With r2SCAN meta-GGA, we obtain for β-Mn3Al9Si a heat of formation of -0.23 eV/atom. Calculations on a (211) slab of ordered Rb0.5Li0.5NO3 [P-4m2] with r2SCAN meta-GGA (remark: perhaps lowered by a distortion) yield a surface energy per unit area of 0.10 J/m^2. With r2SCAN+rVV10, we obtain for FePo2 [P-3m1] a maximum local magnetic moment of 2.85 μ_B, a magnetisation μ0M of 0.00 T, a Fermi-level spin polarization magnitude of 0.00 % and an energetic preference for ferromagnetism over the lowest-lying alternative ordering of -55 meV per magnetic atom. With HSE06 hybrid DFT, we obtain for Fe3Ga5O12 [P-3m1] a total magnetic moment per atom of 0.00 Bohr magnetons per atom. Calculations on SnSi5 [P2/m] with r2SCAN meta-GGA yield a total magnetic moment per atom of 0.00 Bohr magnetons per atom. With r2SCAN meta-GGA, we obtain for ScNbGa [P4/nmm] a total magnetic moment per atom of 0.00 Bohr magnetons per atom. Calculations on FeInSe3 [P3m1] with r2SCAN+rVV10 yield a maximum local magnetic moment of 3.44 μ_B, a magnetisation μ0M of 0.00 T and an energetic preference for ferromagnetism over the lowest-lying alternative ordering of -362.2 meV per magnetic atom. With r2SCAN meta-GGA, we obtain for V5S8 [C2/m] a maximum local magnetic moment of 1.77 μ_B, a magnetisation μ0M of 0.00 T and an energetic preference for ferromagnetism over the lowest-lying alternative ordering of -3 meV per magnetic atom. In experiments on it, the ordered moment is 1.5 μB (for V, neutron diffraction). Calculations on CuAl2SbO6 [Pnnm] with r2SCAN+rVV10 yield a total magnetic moment per atom of 0.00 Bohr magnetons per atom. Calculations on AcNi2Ge [R-3m] with r2SCAN+DMFT at 600 K with a fixed double counting, paramagnetic yield a computed paramagnetic-phase band gap from dynamical mean-field theory of 0.0 eV, a correlation-induced mass enhancement calculated with DMFT of 1.20, an electronic specific heat coefficient γ per formula unit from dynamical mean-field theory of 5.5 mJ/(mol K²), a max. local √⟨m_z²⟩ (DMFT) of 0.97 μ_B and a DMFT long-time local moment along one axis in the paramagnetic state, maximum over sites of 0.05 μ_B. Calculations on Cs2ErInBr6 [C2/c] with r2SCAN+rVV10 (remark: 4f moments left out) yield a total magnetic moment per atom of 0.00 Bohr magnetons per atom. Calculations on ordered Mg0.25Hg0.75O [C2/m] with r2SCAN+rVV10 yield an average volume per atom of 14.3 Å³/atom.